First-principles data

Ir2InB2 [#139]
functional: DFT (r2SCAN)
magnetic moment per atom: 0.00 μB per atom

Hf4AlP [#97], (112) slab
functional: r2SCAN+rVV10
vacuum work function: 3.77 eV

Mo8BC7 [#225], treated as non-magnetic
functional: DFT (r2SCAN)
cell volume per atom: 10.4 Å^3/atom

BiS2 [C2/m], neutral S vacancy
functional: HSE06+D3
change in total cell magnetization due to one vacancy: 0.00 μ_B

Pd4GaSi [#26]
functional: DFT (r2SCAN)
density: 10.01 g/cm3
energy relative to the most stable decomposition products: -10 meV/atom
E_coh per atom: 4.66 eV atom⁻¹
density of states at the Fermi energy: 0.24 per eV per atom

SbAsSe3 [#62]
functional: hybrid DFT (HSE06)
theoretical smallest direct gap: 0.98 eV

hexagonal perovskite derivative Ba7Nb4MoO20, (0001) slab, slab: large
functional: the study of adsorption in HSE06+D4 (starting from r2SCAN's structures)
CO adsorption energy (HSE06+D4): -0.27 eV

Zn(IO3)2 [P21]
functional: hybrid DFT (HSE06)
theoretical smallest direct gap: 4.96 eV
bandgap calculated with spin–orbit coupling (SOC): 4.87 eV
density: 4.98 g/cm3
energy relative to the most stable decomposition products: -91 meV/atom
expt.: band gap = 3.9 eV (powder, optical absorption edge); Zn(IO3)2 (phase not stated): density = 5.063 g/cm³ (278 K)

hexagonal elpasolite Cs2NaGaF6
functional: r2SCAN+rVV10
theoretical bandgap: 7.36 eV

Mn2CoRu [#216]
functional: DFT (r2SCAN)
theoretical bandgap: 0.00 eV

SrMg2 Laves phase
functional: DFT (r2SCAN)
density: 2.40 g/cm3
energy relative to the most stable decomposition products: -40 meV/atom
E_coh per atom: 1.85 eV atom⁻¹
density of states at the Fermi energy: 0.67 per eV per atom

Zr3Zn5 [#63]
functional: r2SCAN+rVV10
magnetic moment per atom: 0.00 μB per atom

Ta2AuAl3 [P63/mmc], (21-30) surface
functional: DFT (r2SCAN)
vacuum work function: 4.36 eV

monazite-type NdAsO4, Te substituting for As (TeAs)
functional: the study of a defect in HSE06 (with r2SCAN's lattice and size correction)
remark: 4f levels left out
E_C − E_D (HSE06): 3.25 eV
HSE06 defect acceptor level above the VBM: 3.17 eV
HSE06 trap depth of the deepest defect level, relative to the nearest band edge: 3.13 eV

hexagonal NiSe [P63/mmc]
functional: r2SCAN+rVV10
modulus of rigidity (G): 44 GPa
Young's modulus E: 115 GPa

luzonite-type In0.75Ga0.25As [#215], S interstitial (S_i)
functional: the study of a defect (r2SCAN+rVV10, against HSE06's band edges)
energy of formation of the defect with the Fermi energy at the gap centre, in the growth limit that favours it: 1.83 eV

La3CrTi3O12 [#6]
functional: r2SCAN+U
magnetic moment per atom: 0.00 μB per atom

RuP3 [#2]
functional: hybrid DFT (HSE06)
magnetic moment per atom: 0.00 μB per atom

Ba2Sn3O8 [C2/m], (100) surface, atoms: as cut
functional: DFT (r2SCAN)
ionisation energy I at the semilocal level: 2.18 eV
EA (semi-local DFT): -0.67 eV

Ta8Sn [#139], (110) slab
functional: RPBE
energy of hydrogen adsorption with the revised Perdew–Burke–Ernzerhof (RPBE) functional: -0.86 eV
OH adsorption energy (RPBE): -1.56 eV
E_ads(H) − E_ads(OH) (RPBE): 0.70 eV

2H-SiC, Ag substituting for Si (AgSi)
functional: r2SCAN, against HSE06's band edges
donor ionisation energy (E_C − E_D): 2.97 eV
acceptor ionization energy: 1.62 eV
min(E_T − E_V, E_C − E_T) for the deepest defect level: 1.55 eV

CaMnGe2O6 [#15], (11-1) slab
functional: r2SCAN+U
surface formation energy: 0.93 J/m²

Ag2InGaSe4 [#121]
functional: DFT (r2SCAN)
density: 5.64 g/cm3
energy relative to the most stable decomposition products: 21 meV/atom
E_coh per atom: 3.15 eV atom⁻¹

ZrWO4 [P-1]
functional: r2SCAN+rVV10
formation energy per atom: -2.86 eV atom⁻¹